DFT results

crystal & space group & case & measured & method & volume [Å3/atom] \\
\hline
AgAlB$_4$C$_4$ & P2/m & - & - & PBE & 9.7 \\
Li$_2$La$_2$Si$_2$Ge & Cmc2$_1$ & - & - & PBEsol & 20.6 \\
CuO & P4$_2$/mnm & - & CuO (C2/c): volume = 10.13 Å³/atom (diffraction) & PET-OMat-S (machine-learned potential) & 12.2 \\
LaTaO$_4$ & P$\bar{4}$m2 & - & LaTaO4 (Cmc21): volume = 13.70 Å³/atom (diffraction) & PBE & 12.8 \\
BiSbSe$_3$ & Pnma & -2% uniaxial strain along [010] & - & PET-OMat-S+D3(BJ) (machine-learned potential) & 26.6 \\
Al4PAs2Sb & Amm2 & - & - & PBE+D3(BJ) & 23.6 \\
cubic LaOF & F$\bar{4}$3m & - & LaOF (R-3m): volume = 15.96 Å³/atom (diffraction) & r²SCAN+rVV10 & 15.6 \\
Sn$_4$S$_5$Se$_3$ & P3m1 & +1% biaxial strain in the (0001) plane & - & PET-OMat-S+D3(BJ) (machine-learned potential) & 24.1 \\
NaLaSn$_2$O$_6$ & I$\bar{4}$2m & - & - & SevenNet-l3i5 (machine-learned potential) & 13.3 \\
HgBaBi & P$\bar{6}$m2 & - & - & PBEsol & 35.1 \\
Ba$_2$ZrTiO$_6$ & Pmm2 & at 6 GPa & - & r²SCAN+D3(BJ)-ATM & 13.4 \\
HfWSbP & Imm2 & +2.4% biaxial strain in the (001) plane & - & PBE & 19.3 \\
Ga4PAs2Sb & Pmm2 & - & - & vdW-DF & 26.2 \\
NbVZn6 & P4/mmm & +3% biaxial strain in the (001) plane & - & PBE & 15.0 \\
C & Ia-3 & - & C (Fd-3m): volume = 5.67 Å³/atom (diffraction) & PET-MAD-S 1.6 (machine-learned potential) & 5.6 \\
SnGe & Imm2 & +2% biaxial strain in the (010) plane & - & PET-OMAD-S (machine-learned potential) & 29.2 \\
Mn$_3$Fe$_3$Ge$_2$ & R$\bar{3}$m & - & - & SevenNet-l3i5 (machine-learned potential) & 11.8 \\
Sn2Cu5Te7 & C2 & -1% uniaxial strain along [001] & - & PBEsol & 27.2 \\
Pb$_2$HfSnO$_6$ & I4mm & at 6 GPa & - & SevenNet-0 (machine-learned potential) & 13.8 \\
LiGaHf$_2$O$_6$ & Pmm2 & - & - & PBEsol & 13.2 \\
HfZr$_2$Ti$_3$N$_6$ & Cm & -3% biaxial strain in the (001) plane & - & PBEsol & 10.1 \\
CsScMo2O8 & P-3m1 & - & - & CHGNet 0.3.0 (machine-learned potential) & 21.2 \\
Mo$_3$IrCuAl$_3$ & P3m1 & - & - & PBE & 15.9 \\
SbAlNP & R3m & - & - & LDA & 18.1 \\